Formula & Symmetry & Case & measured & Method & V/N [Å³/atom] \\
\hline
tetragonal BeAl$_2$Se$_4$ & #82 & - & - & PET-OMat-S (machine-learned potential) & 22.8 \\
rhombohedral SrAg$_2$PbCl$_6$ & #148 & uniaxially strained by -1.5% along [1$\bar{1}$00] & - & DFT (PBEsol) & 28.1 \\
tetragonal MgCdSc$_8$Zr$_2$ & #139 & -0.8% biaxial strain parallel to (110) & - & r2SCAN meta-GGA & 23.5 \\
rhombohedral MgP$_3$ & #166 & - & - & r2SCAN meta-GGA & 19.7 \\
SrTiBr6 & R-3m & - & - & rev-vdW-DF2 & 37.3 \\
orthorhombic Ag$_2$HgSnS$_2$Se$_2$ & #42 & -2.4% biaxial strain parallel to (001) & - & PET-OMAD-S (machine-learned potential) & 25.2 \\
rhombohedral ZnGeAs$_2$ & #160 & - & ZnGeAs2 (I-42d): volume 22.40 Å³/atom (diffraction) & r2SCAN meta-GGA & 22.8 \\
tetragonal BeTe & #136 & - & - & DFT-LDA & 22.5 \\
B6O & R-3m & at 2 GPa & B6O (R-3m) at ambient pressure: volume 7.37 Å³/atom (diffraction) & DFT (PBEsol) & 7.2 \\
orthorhombic Mg$_4$ZnS$_2$Te$_3$ & #44 & - & - & DFT (PBEsol) & 27.6 \\
hexagonal TiS$_2$ & #186 & - & TiS2 (C2/m): volume 39.12 Å³/atom (diffraction) & HSE06+D3(BJ) & 18.3 \\
Nb3W2Mo & Amm2 & - & - & r2SCAN+D3(BJ) & 16.5 \\
monoclinic Sr$_2$WO$_5$ & #15 & - & - & DFT (PBEsol) & 14.5 \\
orthorhombic Sc$_2$FeRuIn$_2$ & #38 & uniaxially strained by +2.4% along [100] & - & MACE-MPA-0 (machine-learned potential) & 18.4 \\
monoclinic Y$_2$In$_2$Se$_5$S & #8 & uniaxially strained by -4.5% along [001] & - & PET-OMat-S+D3(BJ) (machine-learned potential) & 27.3 \\
tetragonal TaAgAl & #129 & - & - & DFT (PBEsol) & 16.8 \\